Simulation summary

ScAl2N3 (space group I-4m2)
functional: PET-OMat-S (machine-learned potential)
volume per atom: 11.9 Å3/atom

Ag2SiSe3 (space group P21/c)
functional: EV93
calculated energy band gap: 1.23 eV

Mg2CdO3 (space group P-3m1), biaxially strained by -0.8% in the (10-10) plane
functional: PET-MAD-S 1.6 (machine-learned potential)
strain-induced change in total energy: 1.376 meV/atom
mean in-plane stress (negative in compression): -2.625 GPa

Na2ThAs2 (space group P-3m1)
functional: PET-OMat-S (machine-learned potential)
remark: without LO-TO splitting
top zone-centre optical mode: 193 cm^-1

barium carbonate (space group R3m), biaxially strained by +1% in the (0001) plane
functional: MACE-MPA-0+D3(BJ) (machine-learned potential)
volume per atom: 15.6 Å3/atom
lab value: unstrained BaCO3 (Pnma): volume = 15.19 Å³/atom (diffraction)

tetragonal yttrium dicarbide
functional: HSE06
volume per atom: 13.8 Å3/atom
lab value: volume = 13.95 Å³/atom (diffraction)

scheelite-type strontium molybdate(VI) (space group I41/a), biaxially strained by +3% in the (100) plane
functional: HSE06
calculated minimum direct band gap: 5.190 eV

As4SiS8 (space group F-43m), at 1 GPa
functional: PBEsol
remark: without LO-TO splitting
top zone-centre optical mode: 473 cm^-1

WPt2 (space group Immm), biaxially strained by +2% in the (001) plane
functional: HSE06
volume per atom: 15.4 Å3/atom

linzhiite (iron disilicide), biaxially strained by -0.8% in the (001) plane
functional: SG4
density of states N(E) averaged over approximately E_F ± 0.2 eV: 0.384 states/eV per atom
mean Fermi speed: 2.653 10⁵ m/s
strain-induced change in total energy: 2.052 meV/atom
mean in-plane stress (negative in compression): -3.400 GPa

TaFePtPd (space group I-4m2), biaxially strained by +2% in the (001) plane
functional: PET-OMat-S (machine-learned potential)
volume per atom: 15.1 Å3/atom

KGeTaO5 (space group C2/c)
functional: r2SCAN
lowest ω_opt(Γ) (< 0 if imaginary): 78.07 cm^-1
average electronic part of the relative permittivity: 3.759
static refractive index n(0) averaged over directions: 1.939

YTiHfIr2 (space group I-4m2)
functional: r2SCAN
volume per atom: 20.5 Å3/atom

Ta2PtAl3 (space group P63/mmc)
functional: EAM (force field)
remark: doubtful: it relaxed to a cell whose proportions differ from the given one's by over 8%
elastic stiffness c44: 21.68 GPa
Poisson's ratio ν_H in the Hill approximation: 0.403
isotropic aggregate V_P: 4.041 km/s
v_t (polycrystal): 1.627 km/s
elastic Debye temperature θ_D: 213.9 K

Zn6TeS4Se (space group Cm)
functional: r2SCAN
formation energy from the elements: -0.87 eV atom⁻¹

Hg2As3P (space group Pc)
functional: PET-OMat-S (machine-learned potential)
Hill shear modulus: 18.01 GPa
polycrystalline Young's modulus (Hill): 47.11 GPa
highest Γ-point phonon frequency of the simulation cell: 324.0 cm^-1
ΔE_mix vs. Pna21 HgP2 and Pna21 HgAs2: 20.53 meV/atom
Poisson's ratio ν_H in the Hill approximation: 0.308
isotropic aggregate V_P: 3.155 km/s

Ag2PbSnCl6 (space group R3)
functional: PET-MAD-S 1.6 (machine-learned potential)
lowest ω_opt(Γ) (< 0 if imaginary): 30.71 cm^-1

TiGeSi2O8 (space group Immm)
functional: DSH
calculated minimum direct band gap: 4.985 eV

chromium tetraboride (space group Immm), -0.8% uniaxial strain parallel to [100]
functional: r2SCAN
lowest ω_opt(Γ) (< 0 if imaginary): 384.7 cm^-1

BaCd3O4 (space group Cmmm)
functional: r2SCAN+rVV10
volume per atom: 17.5 Å3/atom

K2NiF4-type rubidium tetrafluorozincate (space group I4/mmm)
functional: HSE12
volume per atom: 17.0 Å3/atom

thallium(I) hexafluoroarsenate (space group R-3)
functional: HSE06
calculated energy band gap: 6.71 eV

TiZn2Si (space group P4/mmm), -1% biaxial strain in the (001) plane
functional: HSE06
lowest ω_opt(Γ) (< 0 if imaginary): 156.3 cm^-1

MgVO3 (space group Cmcm), -0.8% biaxial strain in the (100) plane
functional: HSE06
net magnetization: 0.20 μB/atom